[PBEsol] half-Heusler ScNiSb (space group F-43m), (111) in-plane biaxial strain of +1%: wavenumber of the lowest-lying optical phonon at the Brillouin zone centre (negative if imaginary) = 197.3 cm⁻¹, average lattice thermal conductivity at 300 K = 13.59 W/(m·K), lattice thermal conductivity perpendicular to the c axis at 300 K = 13.33 W/(m·K), c-axis κ_lat at 300 K = 14.12 W/(m·K), average lattice thermal conductivity of the isotopically pure crystal at 300 K = 14.01 W/(m·K) [measured: unstrained ScNiSb (F-43m): thermal conductivity = 8.1 W/(m K) (295 K, measured total)]